HSEsol predicts that cubic cobalt(II) oxide (Fm3̄m) (remark: in its own antiferromagnetic order) has a magnetic moment of 0.0 Bohr magnetons per atom.
As measured, InMnNi2 (Fm-3m) has a saturation moment per atom of 1.1 μB (powder, ground-state spontaneous magnetisation). r2SCAN0 gives Heusler InMnNi₂ a magnetic moment of 1.5 Bohr magnetons per atom.
BLYP predicts that wakefieldite (cerium vanadate) has a magnetic moment of 0.2 Bohr magnetons per atom.
HSEsol gives L12 TaRh3 (Pm-3m) a magnetic moment of 0.0 Bohr magnetons per atom.
PBE0 predicts that epsilon-cobalt monosilicide has a magnetic moment of 0.5 Bohr magnetons per atom.
DFT-LDA predicts that Sc2Al (P63/mmc) has a magnetic moment of 0.0 Bohr magnetons per atom.
revPBE gives tetragonal B₃Cr₅ (I4/mcm) a magnetic moment of 0.0 Bohr magnetons per atom.
optB88-vdW gives HfRh (Pm-3m) a magnetic moment of 0.0 Bohr magnetons per atom.
vdW-DF-cx gives TiFe (Pm-3m) a magnetic moment of 0.0 Bohr magnetons per atom.
RPBE gives tetragonal iron digermanide (FeGe₂) (I4/mcm) (remark: in its own antiferromagnetic order) a magnetic moment of 0.0 Bohr magnetons per atom.
HSEsol gives cubic HfMo₂ (Fd3̄m) a magnetic moment of 0.0 Bohr magnetons per atom.
Experimentally, ZrFe2 (Fd-3m) has a saturation moment per atom of 1.07 μB (C15). BLYP gives C15 ZrFe2 (Fd-3m) a magnetic moment of 1.0 Bohr magnetons per atom.
HSEsol gives sursassite Al₃H₃Mn₂O₁₄Si₃ (remark: in its own antiferromagnetic order) a magnetic moment of 0.0 Bohr magnetons per atom.
vdW-DF2 gives CuAu-I-type platinum manganese (remark: in its own antiferromagnetic order) a magnetic moment of 0.0 Bohr magnetons per atom.
BLYP gives hcp lutetium a magnetic moment of 0.0 Bohr magnetons per atom.
r2SCAN+D3 gives CaC2-type potassium superoxide a magnetic moment of 0.3 Bohr magnetons per atom.
revTPSS gives Th3P4-type La₃Se₄ a magnetic moment of 0.0 Bohr magnetons per atom.
optB86b-vdW gives tetragonal CeCoIn₅ (P4/mmm) a magnetic moment of 0.1 Bohr magnetons per atom.
DFT (PBE) gives hexagonal pentatitanium trisilicide a magnetic moment of 0.0 Bohr magnetons per atom.
Experiment gives PbFe12O19 (P63/mmc) a saturation moment per atom of 0.581 μB (M-type hexaferrite). r2SCAN+U predicts that hexagonal lead hexaferrite (PbFe₁₂O₁₉) (P6₃/mmc) has a magnetic moment of 0.6 Bohr magnetons per atom.
r2SCAN+rVV10 predicts that BaTm2CuO5 (Pnma) (remark: in its own antiferromagnetic order; 4f moments left out) has a magnetic moment of 0.0 Bohr magnetons per atom.
r2SCANh gives orthorhombic dicalcium cuprate (Ca₂CuO₃) (Immm) (remark: in its own antiferromagnetic order) a magnetic moment of 0.0 Bohr magnetons per atom.
RPBE predicts that monoclinic Mn₃S₁₂Sb₄Sm₂ (C2/m) (remark: in its own antiferromagnetic order; 4f moments left out) has a magnetic moment of 0.0 Bohr magnetons per atom.
Experimentally, Fe0.25Pt0.75 (alloy, Fm-3m) has a saturation moment per atom of 0.94 μB (4.2 K, magnetization). r2SCAN0 predicts that isoferroplatinum (FePt₃) has a magnetic moment of 1.4 Bohr magnetons per atom.